Computed values

* cubic ZnBaNaSb (F-43m, cubic), on the lattice of NaBaHgSb: HSE06 calculated VBM–CBM gap 1.1 eV
* Mo2Co5Rh (Amm2), +1% biaxial strain in the (010) plane: PBEsol+DMFT highest long-lived on-site d-electron moment in the paramagnetic (PM) phase 0.303 μ_B, highest instantaneous on-site magnetic moment of the d electrons 1.777 μ_B, quasiparticle mass enhancement 1.550
* tetragonal ordered In0.5Al0.5Se (I-42d, tetragonal), at 2 GPa: mTASK calculated Eg^dir 2.725 eV
* orthorhombic W6TaHfS12Se4 (Imm2, orthorhombic), at 0.5 GPa: r²SCAN+D3(BJ) calculated VBM–CBM gap 0.0 eV
* trigonal PdCr2Te6 (P-31m, trigonal), at 8 GPa: PBEsol+SOC magnetic moment 0.5 Bohr magnetons per atom
* rhombohedral AlNaS2 (R-3m, rhombohedral), on the lattice of AgAlS2: v2-sregTM electron effective mass 0.29 m_e
* orthorhombic Fe3MnC4 (Pmm2, orthorhombic): r2SCAN calculated VBM–CBM gap 0.0 eV
* monoclinic CuLi2SbS4 (Pc, monoclinic), +2% biaxial strain in the (001) plane: PBEsol median of the optical transition energies 3.979 eV, E(ε) − E(0) 3.191 meV per atom, average of the two in-plane principal stresses (tension taken as positive) 1.324 GPa
* trigonal SnVTa2Se8 (P3m1, trigonal), -2% uniaxial strain along [11-20]: optB88-vdW density of states N(E) averaged over approximately EF ± 0.4 eV 0.490 states/eV per atom, spin polarisation in the vicinity of the Fermi level 32.30 %, maximum site-projected spin moment 1.378 μ_B
* triclinic BiAgSiSe4 (P1, triclinic): r2SCAN ΔEf -0.3 eV per atom
* hexagonal SnIn2Pt6Sb (P-6m2, hexagonal): SevenNet-0 (machine-learned potential) average volume per atom 20 A^3/atom
* tetragonal MnNb5 (P4/mmm, tetragonal), +2% uniaxial strain along [100]: PBEsol density of states N(E) averaged over approximately EF ± 0.2 eV 0.947 states/eV per atom, E(ε) − E(0) 3.565 meV per atom, axial stress under uniaxial loading (tensile positive) 3.680 GPa
* monoclinic V2Ca3O8 (C2, monoclinic): PBEsol calculated Eg^dir 3.592 eV; vs lab value: V2Ca3O8 (R3c): optical gap = 3.5 eV (fundamental absorption boundary, optical absorption)
* monoclinic PdTa3Si3 (C2/m, monoclinic): WC (remark: doubtful: the average over energy may be far from the value at the Fermi level itself, and can even change the other way) density of states N(E) averaged over approximately EF ± 0.4 eV 0.408 states/eV per atom
* Ag2Sb2MnSe6 (C2/m): PBEsol+DMFT highest long-lived on-site d-electron moment in the paramagnetic (PM) phase 4.357 μ_B, highest instantaneous on-site magnetic moment of the d electrons 4.418 μ_B
* trigonal Mn2HfPb3O9 (P-3m1, trigonal): TASK (remark: doubtful) electron effective mass 0.79 m_e
* CSe2 (Pnma): rev-vdW-DF2 harmonic average of the effective mass of holes over crystal directions 1.598 m_e
* rhombohedral Rh2MnMg (R-3m, rhombohedral): r2SCAN average volume per atom 14 A^3/atom
* ZrO2 (C2/m): MACE-MPA-0 (machine-learned potential) average volume per atom 15 A^3/atom; vs lab value: ZrO2 (P21/c): volume = 11.73 Å³/atom (298 K, diffraction)
* rhombohedral Ta3ZrO6 (R-3, rhombohedral): MACE-MPA-0 (machine-learned potential) K0 126 GPa
* orthorhombic MoW3Nb (Fmm2, orthorhombic): LDA calculated VBM–CBM gap 0.0 eV
* trigonal PtRh2Mg6 (P-3m1, trigonal): MS0 reflectance at 589 nm 55.74 %, n at 589 nm 2.234, 589 nm extinction coefficient 3.119, n at 193 nm 0.940, 193 nm extinction coefficient 1.633
* rhombohedral TmRbSe2 (R-3m, rhombohedral): PBEsol average volume per atom 29 A^3/atom
* monoclinic CdAgKS2 (P2/c, monoclinic): PET-OMAD-S (machine-learned potential) (remark: without LO-TO splitting) highest optical phonon frequency at Γ 344 cm-1